We ran PBEsol+D3(BJ) on B<sub>2</sub>MgS<sub>4</sub> [I4/m, #87] (remark: doubtful: it includes the strain energy of another functional's geometry) and found that its formation energy is -0.76 eV per atom.

We ran SevenNet-0 (machine-learned potential) on C<sub>6</sub>Mo<sub>2</sub>Ti<sub>3</sub>W [C2/m, #12] and found that its formation energy is -0.54 eV per atom.

We ran AM05 on Cs<sub>4</sub>Li<sub>4</sub>SSe<sub>3</sub> [Cm, #8] (remark: doubtful: it includes the strain energy of another functional's geometry) and found that its formation energy is -1.00 eV per atom.

We ran PBEsol on Ba2ZnAsSb [P21/m] and found that its formation energy is -0.88 eV per atom.

When CaPtGe [P213] is calculated with HSE06, the formation energy is -0.93 eV per atom.

We ran rMS-RPBEl on Ag<sub>2</sub>Au<sub>8</sub>Cr [P-1, #2] (remark: not the ground state; doubtful: it includes the strain energy of another functional's geometry) and found that its formation energy is -0.04 eV per atom.

We ran OFR2 on oP10-B<sub>4</sub>Cr and found that its formation energy is -0.30 eV per atom.

When YFeF6 [C2/m] is calculated with PBEsol, the formation energy is -3.04 eV per atom.

When HfO<sub>4</sub>Ti [P2/c, #13] is calculated with SevenNet-0 (machine-learned potential) (remark: doubtful: the cells may differ in a second way, such as a distortion that only some of them made, so their differences needn't come from the stated change), the formation energy is -3.32 eV per atom. As measured, HfO4Ti (orthorhombic alpha-PbO2 type, disordered, Pbcn) has a formation enthalpy of -3.513 eV/atom (powder, 298 K, oxide-melt solution calorimetry with tabulated oxide enthalpies).

When Nb<sub>2</sub>PdTe<sub>6</sub> [C2/m, #12] is calculated with r2SCAN (remark: doubtful: it includes the strain energy of another functional's geometry), the formation energy is -0.47 eV per atom.

When Pt<sub>4</sub>Ta<sub>3</sub>V [Fmm2, #42] is calculated with PBEsol, the formation energy is -0.63 eV per atom.

We ran LDA on Co<sub>2</sub>YZr [P4/mmm, #123] (remark: doubtful: it includes the strain energy of another functional's geometry) and found that its formation energy is -0.27 eV per atom.

We ran HSE06 on Ag<sub>3</sub>Nb<sub>4</sub> [P6/mmm, #191] and found that its formation energy is 0.37 eV per atom.

When NiO<sub>6</sub>Ta<sub>2</sub> [P4<sub>2</sub>/mnm, #136] is calculated with WC (remark: doubtful: it includes the strain energy of another functional's geometry), the formation energy is -2.39 eV per atom.

We ran LAK on AuSnAs [C2] (remark: doubtful: it includes the strain energy of another functional's geometry) and found that its formation energy is -0.09 eV per atom.

When HfTiV2Ge2 [Cmcm] is calculated with r2SCAN, the formation energy is -0.65 eV per atom.

We ran PET-OMat-S (machine-learned potential) on Ca2Ni2Zn [Immm] and found that its formation energy is -0.25 eV per atom.

When Ba4In2Te3Se5 [P1] is calculated with HSE06 (remark: doubtful: it includes the strain energy of another functional's geometry), the formation energy is -1.45 eV per atom.

When Al<sub>2</sub>Br<sub>4</sub>I<sub>2</sub>Sn [P1, #1] is calculated with PET-OMAD-S+D3(BJ) (machine-learned potential), the formation energy is -0.99 eV per atom.

We ran HSE06 on Sr2Pd3P3 [Immm] and found that its formation energy is -1.05 eV per atom.

When CaLa<sub>3</sub>Te<sub>4</sub> [P6<sub>3</sub>/mmc, #194] is calculated with HSE06, the formation energy is -1.77 eV per atom.

When CsLaSTe [P1, #1] is calculated with r2SCAN, the formation energy is -1.96 eV per atom.

We ran r2SCAN on Cl<sub>2</sub>CuLi<sub>4</sub>N [Immm, #71] and found that its formation energy is -1.19 eV per atom.

We ran r2SCAN on Ag<sub>3</sub>Au<sub>2</sub> [C2/m, #12] and found that its formation energy is -0.07 eV per atom.

When BrCaO [C2/m, #12] is calculated with r2SCAN (remark: doubtful: it includes the strain energy of another functional's geometry), the formation energy is -2.27 eV per atom.

We ran TM on F<sub>6</sub>FrNb [R-3, #148] (remark: doubtful: it includes the strain energy of another functional's geometry) and found that its formation energy is -3.19 eV per atom.

We ran r2SCAN+SOC on BRh<sub>3</sub>Sn [I4/mcm, #140] (remark: doubtful: it includes the strain energy of another functional's geometry) and found that its formation energy is -0.44 eV per atom.

When BiCsMg [P4/nmm, #129] is calculated with PBEsol, the formation energy is -0.52 eV per atom.

When Nb<sub>2</sub>Si<sub>2</sub>Ta [P4/mbm, #127] is calculated with SOGGA (remark: doubtful: it includes the strain energy of another functional's geometry), the formation energy is -0.76 eV per atom.

We ran r2SCAN on Al<sub>2</sub>GaNi<sub>3</sub>Zn [C2/m, #12] and found that its formation energy is -0.42 eV per atom.

We ran r2SCAN+rVV10+SOC on a sheet of Br<sub>6</sub>Li<sub>2</sub>Th [P-31m, #162] (1-layer slab) and found that its formation energy is -2.01 eV per atom.

We ran r2SCAN on HfZrAuAg [P4mm] and found that its formation energy is -0.37 eV per atom.